ScAuTe2 (R-3m) was studied in SCAN, where its volume per atom equals 32 Å^3/atom. Within EAM (force field), W₅Ag (Cmmm) ((001)-plane biaxial strain: +2%) is found to have a volume per atom of 17 Å^3/atom. Sn3Ge2C (I-4m2) (-1% uniaxial strain along [001]) was studied in PET-OMAD-S (machine-learned potential), where its volume per atom equals 24 Å^3/atom. Within r2SCAN+rVV10, W₃MoSe₂Te₆ (P3m1) is found to have a volume per atom of 24 Å^3/atom. wurtzite InP (P63mc) (-0.8% biaxial strain in the (11-20) plane) was studied in GFN1-xTB (tight binding), where its volume per atom equals 26 Å^3/atom. Experiment gives unstrained InP (F-43m) a volume of 25.41 Å³/atom (diffraction). Within optB88-vdW, Ca3PIBr2 (P4/mmm) is found to have a volume per atom of 30 Å^3/atom. Within OFR2, Al2Se2Te (I41md) is found to have a volume per atom of 28 Å^3/atom. Within DFT (r2SCAN), BaAl₂Te₄ (Cccm) is found to have a volume per atom of 36 Å^3/atom. As measured, BaAl2Te4 (P4/nbm) has a volume of 34.77 Å³/atom (diffraction). Within N12, CsKLi₂O₂ (Cm) is found to have a volume per atom of 18 Å^3/atom. Within PET-OMat-S (machine-learned potential), Y₄PdZn₂Al (R3̄m) is found to have a volume per atom of 23 Å^3/atom. Mn₂CoGe (F4̄3m) was studied in hybrid DFT (HSE06), where its volume per atom equals 13 Å^3/atom. MgCdSSe (Pmm2) (P = 0.5 GPa) was studied in vdW-DF-cx, where its volume per atom equals 26 Å^3/atom. MgZn₃O₄ (P4̄3m) was studied in rigid-ion Morse (force field), where its volume per atom equals 12 Å^3/atom. Within SevenNet-0+D3(BJ) (machine-learned potential), beta-gallium monosulfide (P6₃/mmc) (uniaxial strain ε = +3% along [112̄0]) is found to have a volume per atom of 21 Å^3/atom. Experiment gives unstrained GaS (P63/mmc) a volume of 21.57 Å³/atom (diffraction). W₂CSi (Pmm2) was studied in PET-MAD-S 1.6 (machine-learned potential), where its volume per atom equals 13 Å^3/atom. Within MS-B86bl, HfMnAu₄ (P4/mmm) (P = 4 GPa) is found to have a volume per atom of 17 Å^3/atom. Within DFT (PBEsol), Ca₂La₄In₂SO (I4/mmm) is found to have a volume per atom of 27 Å^3/atom. Na₂MgTiSe₄ (I4̄) (P = 1 GPa) was studied in r2SCAN+rVV10 (remark: doubtful: it relaxed to a cell whose proportions differ from the given one's by over 8%), where its volume per atom equals 27 Å^3/atom. Within HISS, RuB2 (Pmmn) is found to have a volume per atom of 9 Å^3/atom. Experimentally, RuB2 (Pmmn) has a volume of 8.97 Å³/atom (diffraction). TaRuCo (P6₃/mmc) (P = 3 GPa) was studied in PET-OMat-S (machine-learned potential), where its volume per atom equals 14 Å^3/atom. Within AM05, ScIrRhSi₂ (I4̄m2) is found to have a volume per atom of 15 Å^3/atom. Within DFT (r2SCAN), YbHgSn (P6₃mc) ((0001)-plane biaxial strain: +2%) is found to have a volume per atom of 26 Å^3/atom. Cr2AlB2 (Cmmm) was studied in hybrid DFT (HSE06), where its volume per atom equals 9 Å^3/atom. Pd₄AlGa₃ (Im3̄m) was studied in r2SCAN+rVV10, where its volume per atom equals 14 Å^3/atom. Within PET-OMAD-S (machine-learned potential), SrCa3Ge4 (Cm) (+1% uniaxial strain along [100]) is found to have a volume per atom of 25 Å^3/atom. MoCl₆ (P3̄1m) (P = 1 GPa) was studied in HSE06+D3, where its volume per atom equals 25 Å^3/atom. Within DFT (PBEsol), GaAl₃N₂P₂ (P3m1) ((0001)-plane biaxial strain: +3%) is found to have a volume per atom of 16 Å^3/atom. Li₃Ag₂AuAt₆ (P31m) was studied in DFT (PBEsol), where its volume per atom equals 36 Å^3/atom. Within DFT-LDA, Mg₂PtRhCu₄ (I4/mmm) is found to have a volume per atom of 13 Å^3/atom. Within r2SCAN+D3(BJ), TiVS₂Se₂ (P3̄m1) is found to have a volume per atom of 20 Å^3/atom. Within vdW-DF, NiO₂F₂ (P1̄) (uniaxial strain ε = -1.2% along [010]) is found to have a volume per atom of 12 Å^3/atom. magnesium boronitride (P6₃/mmc) was studied in rev-vdW-DF2, where its volume per atom equals 13 Å^3/atom. Experiment gives it a volume of 12.46 Å³/atom (diffraction).